DFT results

MS-PBEl predicts that ZrZnAl2 [#123] (pressure: 1.5 GPa) has an average volume per atom of 16.6 Å³ per atom. optB88-vdW gives NbPt2 [Immm] an average volume per atom of 16.2 Å³ per atom. When it is measured, the volume is 15.60 Å³/atom (diffraction). SevenNet-l3i5+D3(BJ) (machine-learned potential) predicts that SrNbNO2 [#108] has an average volume per atom of 13.5 Å³ per atom. DFT (PBEsol) predicts that Ca4PCl5 [C2/m] (+2% uniaxial strain along [100]) has an average volume per atom of 27.1 Å³ per atom.